Calculated properties

* Al9O3N7 [R3m]: r2SCAN mean atomic volume 10.1 Å³/atom
* Na2AgBiO4 [P2/m]: r2SCAN mean atomic volume 14.1 Å³/atom
* BaTiSe3 [P63/mmc]: r2SCAN mean atomic volume 26.3 Å³/atom
* orthorhombic Rb3Au7 [Cmmm]: r2SCAN mean atomic volume 27.6 Å³/atom; vs expt.: volume 26.89 Å³/atom (diffraction)
* hexagonal CaCdSn [P-62m]: r2SCAN mean atomic volume 26.5 Å³/atom
* monoclinic Ho2(BF4)3F3 [Pc]: HSE06 mean atomic volume 13.3 Å³/atom
* PbFCl-type CaBrF [P4/nmm]: PBE mean atomic volume 23.0 Å³/atom
* orthorhombic K2Ni(O2)2 [Immm]: r2SCAN+U mean atomic volume 18.2 Å³/atom
* Ti2Rh [I4/mmm]: r2SCAN mean atomic volume 15.2 Å³/atom
* NbI2Br [C2/m]: r2SCAN+rVV10 mean atomic volume 32.0 Å³/atom
* orthorhombic thallium oxychloride [Pmmn]: r2SCAN+rVV10 mean atomic volume 20.9 Å³/atom
* orthorhombic BaIr2B2 [Fddd]: PBE mean atomic volume 16.3 Å³/atom
* monoclinic La2Cu2O5 [C2/c]: r2SCAN+rVV10 mean atomic volume 12.6 Å³/atom; vs expt.: La2Cu2O5 (Pbam): volume 12.44 Å³/atom (10 K, diffraction)
* epsilon-NbN [P63/mmc]: r2SCAN mean atomic volume 10.9 Å³/atom; vs expt.: NbN (Fm-3m): volume 10.52 Å³/atom (diffraction)
* triclinic CsFe2AsO3(AsO4) [P1]: r2SCAN+U mean atomic volume 15.7 Å³/atom
* trigonal LiGaP2S6 [P312]: r2SCAN+rVV10 mean atomic volume 19.8 Å³/atom
* Na3TaSe4 [I-43m]: r2SCAN mean atomic volume 26.0 Å³/atom
* NaCl-type holmium monotelluride: r2SCAN mean atomic volume 28.5 Å³/atom; vs expt.: volume 27.67 Å³/atom (diffraction)
* orthorhombic Sc4ZrAlSi4 [Amm2]: PBE mean atomic volume 18.6 Å³/atom
* Li3SCl [R3m]: r2SCAN mean atomic volume 17.5 Å³/atom
* monoclinic sodium ferrate(V) [C2/c]: r2SCAN+U mean atomic volume 10.9 Å³/atom
* rhombohedral Er3Rh5Zn2 [R-3m]: r2SCAN mean atomic volume 16.7 Å³/atom
* β-molybdenum monoboride [Cmcm]: r2SCAN mean atomic volume 10.3 Å³/atom; vs expt.: MoB (I41/amd): volume 10.23 Å³/atom (diffraction)
* trigonal B5PSe2S2 [P3m1]: r2SCAN+rVV10 mean atomic volume 14.3 Å³/atom
* BeSiAsP [I212121]: r2SCAN mean atomic volume 17.8 Å³/atom
* PbMo6Se6S2 [R-3]: r2SCAN mean atomic volume 21.1 Å³/atom
* monoclinic NaRe3O2N4 [C2/c], nonmagnetic calculation: r2SCAN mean atomic volume 12.7 Å³/atom
* rhombohedral LiSnF3 [R3m]: r2SCAN+rVV10 mean atomic volume 12.9 Å³/atom
* orthorhombic ordered Na0.5Li0.5CrS2 [Imma]: PBE mean atomic volume 16.9 Å³/atom
* orthorhombic Sc2TcO5 [Cmcm]: r2SCAN mean atomic volume 12.9 Å³/atom
* monoclinic Cs4SnSeCl4 [P2_1/m]: r2SCAN+rVV10 mean atomic volume 38.7 Å³/atom
* rhombohedral RbErO2 [R-3m]: r2SCAN mean atomic volume 16.6 Å³/atom; vs expt.: volume 16.66 Å³/atom (diffraction)